DFT (PBE) predicts that orthorhombic FeNiPdPt (Pmmm, no. 47) (+2.4% biaxial strain parallel to (010)) has a lattice constant a of 3.755 Å, a lattice constant b of 3.739 Å, a lattice constant c of 3.964 Å, a density of 12.41 g/cm³, a mean distance to the nearest neighbour of 2.650 Å and a shortest distance from Pt to its first shell of neighbours of 2.650 Å.

DFT (PBE) gives InGaP2 (P3m1) (-0.75% biaxial strain in the (10-10) plane) a mean electron effective mass of 0.07 m_e. As measured, InGaP2 (alloy, F-43m) has an electron mass of 0.092 m_e (film, optically detected cyclotron resonance).

DFT (PBE) predicts that Br1 I1 O6 Rb2 (Cm) (remark: doubtful: it includes the strain energy of another functional's geometry) has a formation energy of -0.68 eV/atom.

PET-OMat-S (machine-learned potential) gives ZrTiN2 (Pmmn) a formation energy of -1.75 eV/atom.

vdW-DF gives monoclinic Ni$_3$PdSi$_4$ (Pm, no. 6) (+2.25% (100) biaxial strain, out-of-plane dimension fixed) a density of states within about 0.2 eV of the Fermi level of 0.313 states/eV per atom.

GFN1-xTB (tight binding) predicts that GeSi3 (C2) (-4.5% biaxial strain in the (001) plane, other dimensions held) has an energy relative to the unstrained cell of 58.18 meV/atom and a mean in-plane stress, positive in tension of -9.648 GPa.

DFT (PBE) gives orthorhombic BiSbSeTe$_2$ (Imm2, no. 44) (uniaxial [100] strain of +1.5%) a longest distance from Sb to its first shell of neighbours of 3.339 Å and a mean transverse strain of -0.699 %.

DFT (PBEsol) gives monoclinic InPd$_2$Sr$_2$ (C2/c, no. 15) a volume of 24.9 Å³/atom. Experimentally, it has a volume of 25.54 Å³/atom (diffraction).

PET-OMat-S (machine-learned potential) gives half-Heusler TiCoAs (F-43m) (at 5 GPa) a volume of 14.3 Å³/atom.

PBE0@PBE gives orthorhombic GeHfO$_4$ (Cmmm, no. 65) a computed band gap of 4.16 eV.

LDA+U gives a two-dimensional (2D) nanosheet of AuBr$_2$CuO$_4$ a mean electron effective mass of 1.30 m_e.

DFT-LDA gives orthorhombic SiTa (Cmmm, no. 65) a volume of 15.1 Å³/atom.